First-principles data

[MACE-MPA-0 (machine-learned potential)] GaMn3 (space group #225) (remark: not the ground state): enthalpy of formation = -0.05 eV/atom
[r2SCAN+SOC] In2Al2PSb3 (space group Pmm2) (remark: doubtful: it includes the strain energy of another functional's geometry): enthalpy of formation = -0.28 eV/atom
[HSE06] AlCu2Ni (space group #139): enthalpy of formation = -0.26 eV/atom
[MACE-MPA-0 (machine-learned potential)] CsPZn (space group #194): enthalpy of formation = -0.42 eV/atom
[optB88-vdW] InNi5 (space group #65): enthalpy of formation = 0.02 eV/atom
[r2SCAN+D4] Mg3HgS4 (space group P-43m): enthalpy of formation = -1.34 eV/atom
[r2SCAN+SOC] AlB8In2Ta (space group #191): enthalpy of formation = 0.01 eV/atom
[LDA] Mo4Se3 (space group #166): enthalpy of formation = 0.09 eV/atom
[r2SCAN+D3(BJ)] AsNa2PRb4 (space group #187) (remark: doubtful: it includes the strain energy of another functional's geometry): enthalpy of formation = -0.43 eV/atom
[BLYP] Nb2Ru (space group #139): enthalpy of formation = -0.18 eV/atom
[r2SCAN] KCdIrH6 (space group F-43m): enthalpy of formation = -0.20 eV/atom
[RPA@r2SCAN] AlIr (space group #156): enthalpy of formation = -0.42 eV/atom; vs experiment: AlIr (Pm-3m): formation enthalpy = -185.5 kJ/mol (powder, direct synthesis calorimetry)
[MS-B86bl] AsHfPZr (space group #160): enthalpy of formation = -1.27 eV/atom
[r2SCAN] A15 SnTa3: enthalpy of formation = -0.08 eV/atom
[HSE06] GaMgRu (space group #47): enthalpy of formation = -0.30 eV/atom
[HSE06] CaGe2Mg5O2 (space group #44): enthalpy of formation = -1.17 eV/atom